Computed values

| Formula | Space group | experimental value | Theory | Result |
|---|---|---|---|---|
| ilmenite-type LiAsO3 | No. 148 | - | LAK | calculated LAK direct–fundamental gap difference 0.22 eV |
| La3Pt4 | R-3 | - | DFT (r2SCAN) | resistivity ρ at 300 K 81.0 μΩ cm |
| Mo2CoBe3 | No. 194 | - | r2SCAN, harmonic | highest lattice vibrational frequency from the r2SCAN meta-GGA 650 cm⁻¹; lowest cell-doubling phonon frequency (r2SCAN, negative if imaginary) 99 cm⁻¹; ratio of the frequencies just above and just below the lowest phonon gap in r2SCAN (1 for a gapless spectrum) 1.41; volumetric heat capacity at 298 K in the harmonic approximation (r2SCAN) 2.975 MJ/(m³·K) |
| Cu3In | No. 194 | - | DFT-PBEsol | net magnetization 0.00 μ_B/atom |
| Ag2MgSiS4 | No. 7 | - | r2SCANh, of the electrons alone, at long wavelengths | double refraction 0.061; n 2.218 |
| Sr3SiO | Pnma | optical gap 0.84 eV (from a Tauc plot for a direct gap, at room temperature, by diffuse reflectance, on a pressed powder) | G0W0@r2SCAN | G₀W₀ onset energy for fast impact ionization by hot electrons 3.69 eV; calculated G0W0 band gap used for the impact ionization rates 0.95 eV; onset of fast hole impact ionization (II) in one-shot GW 6.4 eV; G0W0 quasiparticle lifetime of electrons 15 eV above the conduction band minimum 0.33 fs |
| Mn3Co2RuAs3 | No. 38 | - | DFT (r2SCAN) | V/N 13.7 Å³/atom |
| Li3Sr3Ni4N4 | No. 71 | - | DFT (r2SCAN) | crystallographic density D_x 4.09 g/cm^3; energy relative to competing phases -28 meV per atom; cohesive energy E_c 3.98 eV/atom; N(E_F) 0.40 per eV per atom |
| SiTe | Cmc21 | - | r2SCAN+rVV10 | exfoliation energy per unit area 19.3 meV/Å^2 |
| LiSc3O4 | No. 139 | - | DFT (r2SCAN) | plasma energy (minimum over polarisation directions) 3.74 eV; intermediate-to-maximum principal plasma frequency ratio 1; solar-weighted absorptance of a planar surface 27 %; T_vis (daylight, 20 nm thick film) 54 % |
| Sc3AsS2 | No. 71 | - | linear response in r2SCAN | electron-phonon coupling constant λ 0.42 |
| NaSn4Se5 | No. 87 | - | r2SCAN+rVV10 | crystallographic density D_x 5.75 g/cm^3; energy relative to competing phases 18 meV per atom; cohesive energy E_c 3.45 eV/atom; N(E_F) 0.30 per eV per atom |